compound, space group, system, functional, remark, highest Γ-point phonon frequency [1/cm], measured
Cd2Zn2S3Se, R3m, -, GGA-PBEsol, without LO-TO splitting, 326, -
GaBiCl6, P312, -, rVV10, without LO-TO splitting, 256, -
LuCuO2, P63/mmc, -, LDA, without LO-TO splitting, 770, -
Cd2Sn2AsSb3, C2, +3% uniaxial strain along [100], GGA-PBEsol, without LO-TO splitting, 198, -
B1 scandium monosulphide, -, -, GGA-PBEsol, without LO-TO splitting, 326, -
AuPdCuSn, "I-4m2, no. 119", -, MACE-MPA-0 (machine-learned potential), without LO-TO splitting, 154, -
GeSn2, P3m1, "+4.5% uniaxial strain along [0001], other dimensions held", r²SCAN, without LO-TO splitting, 209, -
Co3Al2Ge, "Cmmm, no. 65", on the lattice of Co3Ga2Ge, r²SCAN, without LO-TO splitting, 367, -
SnGeO3, "R-3, no. 148", -, LDA, without LO-TO splitting, 703, -
zirconium orthogermanate, "I4_1/a, no. 88", -1.6% biaxial strain in the (100) plane, GGA-PBEsol, without LO-TO splitting, 783, "unstrained ZrGeO4 (I41/a): highest zone-centre phonon 802 cm⁻¹ (powder, Raman spectroscopy)"
Al2ZrO5, Cmcm, +0.5% biaxial strain in the (001) plane, GGA-PBEsol, without LO-TO splitting, 833, -
Li3Tl, Fm-3m, -, GGA-PBEsol, without LO-TO splitting, 349, -
Nb2Co, "I4/mcm, no. 140", -, HSE03, without LO-TO splitting, 315, -
InPO2S2, "P1, no. 1", -, GGA-PBEsol, without LO-TO splitting, 1007, -
MnNi5, "Cmmm, no. 65", -, MACE-MPA-0 (machine-learned potential), without LO-TO splitting, 250, -
LaLuScAu3, "I4/mmm, no. 139", -, GGA-PBEsol, without LO-TO splitting, 187, -